Computed values

compound	symmetry	system	lab value	functional	average volume per atom [Å3/atom]
In4AlN4As	Imm2	-	-	SevenNet-l3i5 (machine-learned potential)	17
LuTaAs2	P63/mmc	-	-	hybrid DFT (HSE06)	20
Hg5S2Se2Te	I-4m2	-	-	DFT (r2SCAN)	29
BaSb2As2O11	R-3m	-	-	MACE-MPA-0 (machine-learned potential)	16
PtTeCl2	P21/m	-	-	r²SCAN+rVV10+SOC	25
TaPd	P4/nmm	-	-	DFT (PBEsol)	16
In3GaAs3Sb	Pm	+0.75% [001] uniaxial strain	-	hybrid DFT (HSE06)	29
Pt2Au	I4/mmm	-	-	EAM (force field)	16
Ca4Sn2TeSe5	C2/m	-	-	DFT (PBEsol)	27
Y2Sc3AgSe8	R3m	-	-	BEEF-vdW	28
Li2BaSrSb2	P-3m1	-	-	N12	29
Ga5B3N6As2	P3m1	-	-	MACE-MPA-0 (machine-learned potential)	12
TiCoBi	F-43m	-	-	hybrid DFT (HSE06)	17
2H-SiC	-	(11-20) biaxial strain, ε = +0.8%	unstrained SiC (P63mc): volume = 10.34 Å³/atom (diffraction)	PET-MAD-S 1.6 (machine-learned potential)	11
AuInTe4	C2/m	-	-	DFT (PBEsol)	28
CsLiSnBr4Cl2	C2	-	-	hybrid DFT (HSE06)	37
InAlTe2	I4/mcm	-	-	PET-MAD-S 1.6 (machine-learned potential)	32
YC	R-3m	-	-	PET-OMAD-S (machine-learned potential)	16
Ta2WCu	Fm-3m	-	-	EAM (force field)	16
Na3Sr3AsSb2	P-62m	at 3 GPa	-	hybrid DFT (HSE06)	28
CsK4F5	C2/m	-	-	DFT (r2SCAN)	20
ullmannite-type IrSbS	-	-	IrSbS (Pca21): volume = 18.23 Å³/atom (diffraction)	DFT (r2SCAN)	19
CsCa4P2As	P4/mmm	-	-	DFT (r2SCAN)	35
RuSi	C2/m	-	-	HSE12s	14